{"formula": "anatase TiO2", "sg": "I41/amd", "case": "+1.5% biaxial strain in the (100) plane", "experiment": "unstrained TiO2 (I41/amd): volume = 11.35 Å³/atom (298 K, diffraction)", "xc": "Buckingham (force field)", "volume [Å³/atom]": 11.6}
{"formula": "ZnSiN2", "sg": "P-6m2", "case": "at 3 GPa", "xc": "PBE+D3(BJ)", "lattice constant a [Å]": 3.128, "lattice constant c [Å]": 5.306, "density [g/cm³]": 4.487, "mean distance to the nearest neighbour [Å]": 1.806, "shortest distance from Zn to its first shell of neighbours [Å]": 1.806, "longest distance from Zn to its first shell of neighbours [Å]": 1.806}
{"formula": "La2SbBi", "sg": "R-3m, rhombohedral", "xc": "PBEsol", "volume [Å³/atom]": 34.4}
{"formula": "RbKZn2F6", "sg": "Fm-3m", "xc": "PBE", "lattice constant a [Å]": 8.309, "density [g/cm³]": 4.276, "mean distance to the nearest neighbour [Å]": 2.249}